crystal; space group; case; method; remark; result; observed
cubic aluminum nitride; Fm3̄m, No. 225; -; WC; -; electron effective mass m* 0.40 m₀; -
triclinic Co₃FeIn₄Ti₈; P1, No. 1; -; LDA; -; electronic DOS in a window of about ±0.4 eV centered on the Fermi energy 0.893 states/eV per atom; -
Co2HfSi2; I4/mmm; -; GGA-PBEsol; -; electronic DOS in a window of about ±0.2 eV centered on the Fermi energy 0.506 states/eV per atom; -
tetragonal BrCl₅Cs₂Ru; I4mm, No. 107; under uniaxial strain of -1.5% in the [100] direction; GGA-PBEsol; -; net magnetization 0.22 μ_B/atom; -
Mg7Zn; P-6m2; +0.5% uniaxial strain along [1-100]; HSE12s; doubtful; electronic DOS in a window of about ±0.2 eV centered on the Fermi energy 0.319 states/eV per atom; -
Zr2Fe2In; P4/mbm; -; r²SCAN; doubtful; average volume per atom 18.1 Å^3/atom; -
tetragonal CdHf₂Mo; P4/mmm, No. 123; in the Hf₂MoIn lattice; r²SCAN; -; "average nearest-neighbor distance ⟨d_NN⟩ 2.911 Å; mean distance d_avg of the 14 nearest atoms from the Cd site 3.212 Å"; -
cubic gallium selenide; F4̄3m, No. 216; -; r2SCAN-L; -; E_form -0.21 eV atom⁻¹; GaSe (P-6m2): formation enthalpy -159 kJ/mol (298 K)